tetragonal AlSc₂Y₃N₆ (space group P4/mmm, no. 123) was studied in DFT-PBEsol, where its formation enthalpy equals -1.6 eV per atom.

InGa2AlAs4 (space group Amm2) was studied in PET-OMat-S (machine-learned potential) (remark: without LO-TO splitting), where its maximum zone-center phonon frequency (no LO-TO splitting) equals 333 cm⁻¹.

tetragonal Ni₂CoFe (space group P4/mmm, no. 123) (ε_biax = -1% in the (001) plane) was studied in HISS (remark: doubtful: it relaxed to a cell whose proportions differ from the given one's by over 8%), where its computed E_g equals 0.0 eV.

orthorhombic IrGe (space group Pnma, no. 62) was studied in DFT (LDA) (remark: doubtful: it includes the strain energy of another functional's geometry), where its formation enthalpy equals -0.3 eV per atom. Measurements on it find a formation enthalpy of -66.21 kJ/mol, or -0.3431 eV/atom (direct synthesis calorimetry).

orthorhombic ordered Ga₀.₅Al₀.₅P₀.₂₅Sb₀.₇₅ (space group Fmm2, no. 42) was studied in DFT-HSE06, where its volume equals 27 A^3/atom.

Within DD-r2SCANH, AtBr3 (space group Cmc21) is found to have a computed E_g of 1.5 eV.

stannite SnCdCu₂Te₄ was studied in PBE0-1/3+SOC, where its computed smallest direct gap equals 1.478 eV.

Within DFT (LDA), tetragonal Ag₂CoPd₃ (space group P4/mmm, no. 123) is found to have a total magnetic moment per atom of 0.4 μ_B/atom.

Within HSEsol, cubic GaRhRuZr (space group F-43m, no. 216) (sheared by +2.25% between the [110] and [001] axes) is found to have a density of states within about 0.2 eV of the Fermi energy of 0.035 states/eV per atom, an E_strained − E_unstrained of 2.891 meV atom⁻¹ and a shearing stress (τ) of 2.754 GPa.

Within DFT-r2SCAN, monoclinic Mg₂SnNa₂Te₄ (space group C2/m, no. 12) is found to have a mass density of 4.120 g/cm3, an avg. NN distance r_NN of 2.897 Å, a unit-cell parameter a of 17.00 Å, a cell length b of 4.484 Å, a unit cell dimension c of 8.685 Å and a conventional unit cell angle β of 118.2 °.

orthorhombic ordered Ba₀.₅Sr₀.₅LaAu₄ (space group Immm, no. 71) was studied in DFT-HSE06 (remark: doubtful: the cells may differ in a second way, such as a distortion that only some of them made, so their differences needn't come from the stated change), where its density of states within about 0.4 eV of the Fermi energy equals 0.479 states/eV per atom.

trigonal PbAgLiF₆ (space group P312, no. 149) was studied in DFT-PBEsol, where its arithmetic mean of the Voigt and Reuss shear moduli equals 5.07 GPa, its Hill Young's modulus E_H equals 14.48 GPa, its elastic stiffness coefficient c11 equals 49.97 GPa, its elastic stiffness coefficient c12 equals 33.72 GPa and its elastic stiffness coefficient c13 equals 22.66 GPa.

Within DD-r2SCANH, rhombohedral ordered AgSn₀.₅Ge₀.₅Br₃ (space group R3, no. 146) ([0001] axis strained uniaxially by -3%) is found to have a computed E_g of 4.4 eV.

monoclinic PdKCs₂Cl₅F (space group Cm, no. 8) was studied in DFT-PBEsol (remark: doubtful: the average over energy may be far from the value at the Fermi level itself, and can even change the other way), where its density of states within about 0.2 eV of the Fermi energy equals 0.503 states/eV per atom.

Cr3WSb8 (space group P422) (-1.2% biaxial strain in the (110) plane) was studied in optPBE-vdW, where its volume equals 21 A^3/atom.

monoclinic ordered Mg₀.₅Zn₀.₅S (space group Cm, no. 8) was studied in MACE-MPA-0 (machine-learned potential), where its volume equals 22 A^3/atom.